First-principles data

Within r2SCAN0, Ba2SmInSe5 [Cmc21] is found to have an average volume per atom of 30.7 Å³/atom. Experimentally, it has a volume of 29.67 Å³/atom (153 K, diffraction). spinel ZnGa2O4 [Fd-3m] was studied in HSEsol, where its average volume per atom equals 10.1 Å³/atom. AlI3 [P21/c] was studied in HSEsol, where its average volume per atom equals 42.8 Å³/atom. When it is measured, the volume is 41.17 Å³/atom (diffraction). orthorhombic CrB was studied in r2SCANh, where its average volume per atom equals 8.3 Å³/atom. As measured, it has a volume of 8.55 Å³/atom (diffraction). Within r2SCAN+rVV10, bixbyite In2O3 [Ia-3] is found to have an average volume per atom of 13.0 Å³/atom. As measured, it has a volume of 12.94 Å³/atom (diffraction). CuHg(SeO3)2 [P21/c] was studied in AM05 (remark: it relaxed far from the starting structure), where its average volume per atom equals 18.7 Å³/atom. As measured, it has a volume of 14.51 Å³/atom (293 K, diffraction). Within optB88-vdW, phenacite-type Ge3N4 is found to have an average volume per atom of 12.7 Å³/atom. Within LDA, cubic Laves phase HoIr2 is found to have an average volume per atom of 17.0 Å³/atom. Experimentally, HoIr2 (Fd-3m) has a volume of 17.51 Å³/atom (diffraction). CsLaP4O12 [P21] was studied in PBE, where its average volume per atom equals 17.0 Å³/atom. Measurements on it find a volume of 16.23 Å³/atom (293 K, diffraction). Within r2SCAN, double perovskite Sr2YTaO6 is found to have an average volume per atom of 14.1 Å³/atom. As measured, Sr2YTaO6 (P21/c) has a volume of 14.04 Å³/atom (293 K, diffraction). Ruddlesden–Popper Sr3Ti2O7 was studied in LDA, where its average volume per atom equals 12.3 Å³/atom. Measurements on it find a volume of 12.92 Å³/atom (diffraction). ICl [P21/c] was studied in PET-OMat (a learned potential that was trained on PBE), at its own relaxed structure and not DFT's, where its average volume per atom equals 46.9 Å³/atom. Experiment gives it a volume of 35.72 Å³/atom (diffraction).